Au2O3 (Fdd2) / SevenNet-l3i5 (machine-learned potential) / volume: 14.1 Å³/atom; vs measured: volume = 12.95 Å³/atom (diffraction)
TaTiGe2Si2 (F222, orthorhombic) / r²SCAN / volume: 15.1 Å³/atom
Au5W3 (Im-3m, cubic) / PET-OMat-S (machine-learned potential) / volume: 17.2 Å³/atom
AlSc2As3 (Immm, orthorhombic) / PET-OMat-S (machine-learned potential) / volume: 20.2 Å³/atom
Ga2AlIn2ScN6 (Cm, monoclinic) / PET-OMat-S (machine-learned potential) / volume: 13.4 Å³/atom
Ag2Th (P6/mmm, hexagonal) / GGA-PBEsol / volume: 22.0 Å³/atom; vs measured: volume = 22.65 Å³/atom (diffraction)
Sc4Al3Cu (Im-3m) / GGA-PBE / volume: 19.1 Å³/atom
CdPbTe2 (Pmn21, orthorhombic) / PET-OMAD-S (machine-learned potential) (remark: doubtful: it relaxed to a cell whose proportions differ from the given one's by over 8%) / volume: 31.1 Å³/atom
Ga2In3Al5As10 (Pm, monoclinic) / LAK / volume: 25.4 Å³/atom
rock-salt CaSe (Fm-3m) / GGA-PBE / volume: 26.4 Å³/atom
Cs3P2Br7Cl2 (Cm, monoclinic) / r²SCAN / volume: 33.7 Å³/atom
CuScP2 (P4/nmm, tetragonal) / MACE-MPA-0 (machine-learned potential) / volume: 15.0 Å³/atom
Bi2Sb2SeTe5 (Cm) / PET-OMAD-S (machine-learned potential) / volume: 31.6 Å³/atom
AlGaInScS6 (Cm, monoclinic) / PET-MAD-S 1.6 (machine-learned potential) / volume: 22.4 Å³/atom
Ge (Ia-3) / MACE-MPA-0 (machine-learned potential) / volume: 21.7 Å³/atom; vs measured: Ge (Fd-3m): volume = 22.63 Å³/atom (diffraction)
RhGe (Pnma, orthorhombic) / PET-OMat-S (machine-learned potential) / volume: 15.5 Å³/atom; vs measured: volume = 15.01 Å³/atom (diffraction)